First-principles data

* planar-constrained hexagonal h-AlN with 25% of the cations replaced by Lu, zero pressure, one Al$_{36}$Lu$_{12}$N$_{48}$ SQS: LDA (remark: not checked against measurements) lattice constant a 3.414 Å, lattice constant c 4.324 Å
* Sr$_{3}$Hg$_{2}$ (P4/mbm, #127): r2SCAN (remark: a lower, magnetic state may exist) lattice constant a 8.904 Å, lattice constant c 4.590 Å [observed: a = 8.883, c = 4.553 Å (crystal structure refinement)]
* planar-constrained hexagonal h-AlN with 33.3% of the cations replaced by Nd, zero pressure, one Al$_{32}$Nd$_{16}$N$_{48}$ SQS: r2SCAN (remark: not checked against measurements) lattice constant a 3.554 Å, lattice constant c 4.920 Å
* Pca2₁ HfO$_{2}$ with 3.12% Sc on cation sites and 1.56% H on anion sites, zero pressure, one Hf$_{31}$ScO$_{63}$H SQS: r2SCAN (remark: not checked against measurements) lattice constant a 5.242 Å, lattice constant b 5.028 Å, lattice constant c 5.061 Å
* polar orthorhombic (Pca21) ZrO$_{2}$ with Y on 6.25% of the cation sites and compensating vacancies on 1.56% of the O sites, (001) film, equibiaxial strain -3%, one SQS realization, cell contents Zr$_{30}$Y$_{2}$O$_{63}$: r2SCAN+rVV10 (remark: not checked against measurements) lattice constant a 5.122 Å, lattice constant b 4.924 Å, lattice constant c 5.220 Å
* wurtzite AlN alloyed with Zn and Zr at 8.33% and 8.33% of the cation sites, respectively, zero pressure, one Al$_{40}$Zn$_{4}$Zr$_{4}$N$_{48}$ SQS: PBEsol (remark: not checked against measurements) lattice constant a 3.171 Å, lattice constant c 5.015 Å
* B-substituted wurtzite AlN (16.7% cation-site substitution), (0001) film, equibiaxial strain -2%, one SQS realization, cell contents Al$_{40}$B$_{8}$N$_{48}$: r2SCAN+rVV10 (remark: not checked against measurements) lattice constant a 2.958 Å, lattice constant c 4.902 Å
* perovskite-type SrTiO$_{3}$ co-doped on the Ti sublattice with 1 Ga and 1 Ta per 4 formula units, stress-free P4/m structure, most stable ordering found, pseudocubic frame with a ≤ b ≤ c: LDA (remark: not checked against measurements) lattice constant a 3.855 Å, lattice constant b 3.855 Å, lattice constant c 3.915 Å, volume per formula unit 58.18 Å³, mean bond angle at the anions that join octahedra 171.0 degrees
* periodic anatase TiO$_{2}$/SiO$_{2}$ (001) heterostructure, alternating 2 and 2 cation layers, stress-free, space group P21/m, axes of the ideal anatase cell with a ≤ b: PBEsol (remark: not checked against measurements) lattice constant a 3.535 Å, lattice constant b 3.597 Å, lattice constant c 9.344 Å, volume per formula unit 29.62 Å³, largest deviation of a cell angle from 90° 4.2 degrees
* NaCl-type Al$_{0.75}$Sc$_{0.25}$N with Y substituting 8.33% of the cations, zero pressure, one Al$_{32}$Sc$_{12}$Y$_{4}$N$_{48}$ SQS: r2SCAN (remark: not checked against measurements) lattice constant a 4.266 Å
* perovskite BaTiO$_{3}$:Hf (4 Hf_Ti per 8 f.u.), 1 SQS, stress = 0, SG Cc, pseudocubic a ≤ b ≤ c: r2SCAN+rVV10 (remark: not checked against measurements) lattice constant a 4.088 Å, lattice constant b 4.091 Å, lattice constant c 4.091 Å, volume per formula unit 68.40 Å³, mean bond angle at the anions that join octahedra 175.8 degrees, largest deviation of a cell angle from 90° 0.1 degrees
* polar orthorhombic (Pca21) HfO$_{2}$ with Er on 6.25% of the cation sites and compensating vacancies on 1.56% of the O sites, (001) film, equibiaxial strain 0%, one SQS realization, cell contents Hf$_{30}$Er$_{2}$O$_{63}$: LDA (remark: not checked against measurements) lattice constant a 5.193 Å, lattice constant b 4.991 Å, lattice constant c 5.025 Å
* layered hexagonal (held flat) ZnO with Ca on 8.33% of the cation sites, stress-free, one quasi-random Zn44Ca4O48 cell: PBEsol (remark: not checked against measurements) lattice constant a 3.452 Å, lattice constant c 4.507 Å
* CsCl-type RhZn: r2SCAN lattice constant a 2.9857 Å [observed: a = 3.009 Å (X-ray diffraction)]
* La-substituted wurtzite Al$_{0.75}$Sc$_{0.25}$N (8.33% cation-site substitution), (0001) film, equibiaxial strain +3%, one SQS realization, cell contents Al$_{32}$Sc$_{12}$La$_{4}$N$_{48}$: r2SCAN (remark: not checked against measurements) lattice constant a 3.395 Å, lattice constant c 4.942 Å
* polar orthorhombic (Pca21) ZrO2, (101) film at -3% biaxial strain: r2SCAN+rVV10 (remark: not checked against measurements) lattice constant a 5.271 Å, lattice constant b 4.909 Å, lattice constant c 5.075 Å
* perovskite-type BaTiO$_{3}$, coherent (001) layer, biaxial misfit strain u$_{m}$ = +2%, Amm2 phase, pseudo-cubic axes ordered a ≤ b: PBEsol (remark: not checked against measurements) lattice constant a 4.070 Å, lattice constant b 4.070 Å, lattice constant c 3.911 Å, volume per formula unit 64.78 Å³, mean bond angle at the anions that join octahedra 171.0 degrees
* wurtzite GaN with Li on 4.17% of the cation sites and P on 4.17% of the cation sites, stress-free, one quasi-random Ga44Li2P2N48 cell: r2SCAN (remark: not checked against measurements) lattice constant a 3.172 Å, lattice constant c 5.168 Å
* NaCl-type GaN with Sb substituting 4.17% of the cations, zero pressure, one Ga$_{46}$Sb$_{2}$N$_{48}$ SQS: r2SCAN (remark: not checked against measurements; an electronic state is unsure) lattice constant a 4.260 Å
* L12 ScGa3 (Pm-3m): RPBE lattice constant a 4.1678 Å [observed: a = 4.092 Å (cubic AuCu3-type, powder X-ray diffraction)]
* zinc-blende BP (F-43m, #216): r2SCAN lattice constant a 4.532 Å [observed: a = 4.534 Å (zinc blende, single crystal, X-ray diffraction)]
* Ge-doped wurtzite Al$_{0.67}$Sc$_{0.33}$N with Ge on 18.8% of cation sites and charge-compensating vacancies on 6.25% of cation sites, zero pressure, one Al$_{20}$Sc$_{16}$Ge$_{9}$N$_{48}$ SQS: r2SCAN (remark: not checked against measurements) lattice constant a 3.300 Å, lattice constant c 4.953 Å
* polar orthorhombic (Pca21) HfO$_{2}$ with Be on 3.12% of the cation sites and compensating vacancies on 1.56% of the O sites, (111) film, equibiaxial strain +2%, one SQS realization, cell contents Hf$_{31}$BeO$_{63}$: r2SCAN (remark: not checked against measurements) lattice constant a 5.296 Å, lattice constant b 5.089 Å, lattice constant c 5.074 Å
* In-substituted wurtzite Ga$_{0.75}$Sc$_{0.25}$N (16.7% cation-site substitution), zero pressure, one Ga$_{28}$Sc$_{12}$In$_{8}$N$_{48}$ SQS: HSE06 (remark: not checked against measurements) lattice constant a 3.329 Å, lattice constant c 5.295 Å